Formula  Space group  Method  Remark  Calculated energy band gap [eV]  measured
rhombohedral perovskite BiAlO3  -  G0W0 with spin-orbit coupling  -  3.90  -
thallium barium oxide Tl2BaO2  R-3m  HSE06 hybrid DFT  -  2.37  -
Ag23Cu(PO4)8  I-4  r²SCANh  -  0.50  -
Ba4Au7(BF4)F28  P1  r2SCAN meta-GGA  -  3.04  -
potassium zinc selenide K2ZnSe2  Ibam  G0W0 with spin-orbit coupling  -  3.91  band gap = 3.4 eV (powder, diffuse reflectance)
cesium yttrium mercury selenide CsYHgSe3  Cmcm  HSE06+D3  -  2.41  band gap = 2.54 eV (single crystal, (001) face, single-crystal optical absorption)
Be2SnGeAs4  I-4  r2SCAN meta-GGA  -  0.94  -
lead gold titanium oxide Pb16AuTi15O48  I4mm  r2SCAN meta-GGA  -  0.67  -
clinohedrite (CaZnSiO4·H2O)  -  HSE06 hybrid DFT  -  5.61  -
fergusonite HoNbO4  -  HSE06 hybrid DFT  4f levels left out  5.22  band gap = 4.93 eV (monoclinic fergusonite, powder, UV-vis diffuse reflectance)
lithium copper aluminum telluride LiCuAl2Te4  I-4  HSE06 hybrid DFT  -  2.63  -
silver magnesium tin selenide Ag2MgSnSe4  I-42m  DD-r²SCANH with spin-orbit coupling  -  1.12  -
Zr2P3S  P4mm  r2SCAN meta-GGA  -  0.00  -
wurtsalt ZnZrN2  P3m1  G0W0 with spin-orbit coupling  -  3.13  -
ZrSnO4  Cmmm  r2SCAN meta-GGA  -  2.81  -
NdMoBO6  P2_1/c  r2SCAN meta-GGA  4f levels left out  3.98  -